1. wurtzite CdO: DFT-PBEsol mean atomic volume 16.3 Å³ per atom; vs lab value: CdO (Fm-3m): volume 12.94 Å³/atom (diffraction)
2. perovskite LaTiNO2 (space group Imma): CHGNet 0.3.0 (machine-learned potential) mean atomic volume 12.4 Å³ per atom
3. Bi2RuFeO6 (space group R3), (0001)-plane biaxial strain: -1.2%: MACE-MPA-0 (machine-learned potential) (remark: not the ground state) mean atomic volume 12.9 Å³ per atom
4. SnSi2O6 (space group C222): MACE-MPA-0 (machine-learned potential) mean atomic volume 16.5 Å³ per atom
5. HfZrO4 (space group P4/nbm): DFT (r2SCAN) mean atomic volume 11.0 Å³ per atom
6. Mg2SnSiN4 (space group I-42m): DFT (LDA) mean atomic volume 11.8 Å³ per atom
7. h-BN (space group P63/mmc), uniaxial strain ∥ [1-100]: +2.4%: rev-vdW-DF2 mean atomic volume 9.1 Å³ per atom; vs lab value: unstrained BN (P63/mmc): volume 9.04 Å³/atom (diffraction)
8. CuGaSTe (space group Pm): DFT-PBE mean atomic volume 27.0 Å³ per atom
9. HfSnO4 (space group P-4m2): MACE-MPA-0+D3(BJ) (machine-learned potential) mean atomic volume 11.3 Å³ per atom
10. rhombohedral Bi (space group R-3m), (0001)-plane biaxial strain: -1.5%: rSCAN mean atomic volume 36.6 Å³ per atom; vs lab value: unstrained Bi (R-3m): volume 35.39 Å³/atom (diffraction)
11. hcp Sr: PBE+D3 mean atomic volume 54.4 Å³ per atom; vs lab value: Sr (Fm-3m): volume 56.32 Å³/atom (diffraction)
12. ZrSn3S8 (space group P-3m1): rVV10 mean atomic volume 23.5 Å³ per atom
13. Ta3Nb3Sn2 (space group Pmm2), uniaxial strain ∥ [100]: +2%: PET-OMat-S (machine-learned potential) mean atomic volume 19.0 Å³ per atom
14. NaICl2 (space group R-3m): PBEsol+D3(BJ) mean atomic volume 27.1 Å³ per atom
15. GeSiO4 (space group Cmmm), uniaxial strain ∥ [100]: -0.75%: rigid-ion Morse (force field) mean atomic volume 8.8 Å³ per atom
16. GaAl2N3 (space group Cm), (010)-plane biaxial strain: +0.75%: DFT-PBEsol mean atomic volume 10.9 Å³ per atom
17. YAl3O6 (space group C2/m), (001)-plane biaxial strain: -3.6%: DFT (r2SCAN) mean atomic volume 10.8 Å³ per atom
18. double perovskite MgLa2TiO6: CHGNet 0.3.0 (machine-learned potential) mean atomic volume 12.5 Å³ per atom; vs lab value: volume 12.10 Å³/atom (diffraction)
19. WPtS2Se2 (space group Imm2): MACE-MPA-0 (machine-learned potential) mean atomic volume 21.9 Å³ per atom
20. Ti4S7Se (space group R3m): PET-OMAD-S (machine-learned potential) mean atomic volume 18.8 Å³ per atom
21. Ge2N2O (space group Cmc21), -3% biaxial strain in the (010) plane: PET-OMat-S (machine-learned potential) mean atomic volume 13.6 Å³ per atom; vs lab value: unstrained Ge2N2O (Cmc21): volume 13.68 Å³/atom (diffraction)
22. Ti2CrN3 (space group Immm), +1.6% biaxial strain in the (001) plane: SevenNet-0 (machine-learned potential) mean atomic volume 9.4 Å³ per atom
23. Fe2CoNi (space group P3m1): DFT-PBEsol mean atomic volume 10.0 Å³ per atom
24. AuBiCl4 (space group Cmmm): PET-MAD-S 1.6+D3(BJ) (machine-learned potential) mean atomic volume 28.8 Å³ per atom